{"compound": "cristobalite-type BAsO4", "space_group": "#82", "system": "(110) in-plane biaxial strain of +3%, no out-of-plane cell relaxation", "method": "PBEsol", "average nearest-neighbor distance [angstrom]": 1.519, "shortest B–X distance (X in the first shell) [angstrom]": 1.480, "maximum distance from B to its first-shell neighbors [angstrom]": 1.480}
{"compound": "WMoSe2Te2", "space_group": "#187", "method": "PBE+rVV10L", "remark": "doubtful: it includes the strain energy of another functional's geometry", "enthalpy of formation [eV/atom]": -0.4}
{"compound": "Ga2Al2P3As", "space_group": "Amm2", "system": "-2.4% uniaxial strain along [010]", "method": "PBE", "maximum distance from Al to its first-shell neighbors [angstrom]": 2.438, "average lateral strain [%]": 0.558}
{"compound": "CdSn3O4", "space_group": "#99", "method": "optB88-vdW", "harmonic mean of the directional hole effective masses [m₀]": 1.096}
{"compound": "CoRhAsBi", "space_group": "P3m1", "method": "PBE", "density of states within about 0.2 eV of the Fermi energy [states/eV per atom]": 0.720, "mean Fermi velocity ⟨v_F⟩ [10⁵ m/s]": 4.418}
{"compound": "TaWMo2C4", "space_group": "P-6m2", "method": "PET-MAD-S 1.6 (machine-learned potential)", "remark": "without LO-TO splitting", "top zone-centre optical mode [cm^-1]": 738}
{"compound": "La2ZnTiO6", "space_group": "#225", "method": "PBEsol", "electron band mass [m₀]": 0.59}
{"compound": "Cd2MnO4", "space_group": "#69", "system": "using the Pb2MnO4 cell parameters", "method": "PBE", "net magnetization [μ_B/atom]": 0.0}
{"compound": "SbNbCl4I4", "space_group": "#47", "method": "PBE+D3(BJ)", "density of states within about 0.2 eV of the Fermi energy [states/eV per atom]": 0.304}
{"compound": "Pt5NiGe2Si2", "space_group": "Cm", "system": "-2% biaxial strain in the (001) plane", "method": "LDA", "average volume per atom [Å³/atom]": 14}
{"compound": "Ta2TiVC4", "space_group": "#10", "method": "PBE", "average volume per atom [Å³/atom]": 10}
{"compound": "In5N2Sb2As", "space_group": "#5", "method": "r2SCAN", "remark": "doubtful", "density of states within about 0.2 eV of the Fermi energy [states/eV per atom]": 0.014}
{"compound": "3R-CuInO2", "system": "uniaxial strain ∥ [0001]: -2%", "method": "r2SCAN", "lowest optical phonon frequency at Γ (imaginary shown as negative) [cm^-1]": 119.6}
{"compound": "AlGa3N2Sb2", "space_group": "Cm", "method": "PBE", "density of states within about 0.2 eV of the Fermi energy [states/eV per atom]": 0.211}
{"compound": "fcc Cu", "system": "2.5 GPa", "method": "PET-MAD-S 1.6 (machine-learned potential)", "average volume per atom [Å³/atom]": 11, "lab value": "Cu (Fm-3m) at ambient pressure: volume = 11.58 Å³/atom (diffraction)"}
{"compound": "Pb2ScTaO6", "space_group": "#123", "method": "LDA", "remark": "doubtful", "harmonic mean of the directional hole effective masses [m₀]": 0.466}